Q: What does LAK give for CrNbTe2O10 (P4)?
A: The calculated band gap is 0.00 eV.

Task: estimate the HSE06@PBE result for PdPtS₄ (P2₁/c).
Answer: calculated band gap 1.11 eV

Task: estimate the DFT-PBEsol result for thortveitite-type Mg₂P₂O₇ (ε_biax = +1.6% in the (001) plane).
Answer: calculated band gap 5.24 eV

Q: What does DFT-PBE give for cubic PbTiO3 (Pm-3m)?
A: The calculated band gap is 1.70 eV.

Q: What does DFT-PBEsol give for tetragonal ZrOS (P4/nmm) (ε_biax = +1.5% in the (001) plane)?
A: The calculated band gap is 0.81 eV.

Task: estimate the HSE06@PBE result for SnGeSi₄ (Imm2) ((001) biaxial strain, ε∥ = +1.5%, ε⊥ = 0).
Answer: calculated band gap 0.82 eV

Task: estimate the PBE0@PBE result for NbTaN₂ (C2) (ε_[100] = -1.2%, uniaxial).
Answer: calculated band gap 1.76 eV

In the lab, MoWS2Se2 (alloy, P63/mmc) shows an optical gap of 1.74 eV (nanostructure, UV-Vis absorbance).
Task: estimate the GLLB-SC result for MoWS₂Se₂ (P3m1) (ε_biax = -2.4% in the (0001) plane).
Answer: calculated band gap 0.47 eV

Task: estimate the DFT-PBEsol result for MnCrO₄ (Cmmm) (under 15 GPa pressure).
Answer: calculated band gap 0.00 eV

Q: What does DFT (LDA) give for MoWO₆ (P2₁/m)?
A: The calculated band gap is 1.00 eV.

Task: estimate the DFT-PBEsol result for TiV₂HfSi₄ (Pmm2) (under 10 GPa pressure).
Answer: calculated band gap 0.00 eV

Q: What does r2SCAN+rVV10 give for FeRuBi₂O₆ (R3)?
A: The calculated band gap is 0.00 eV.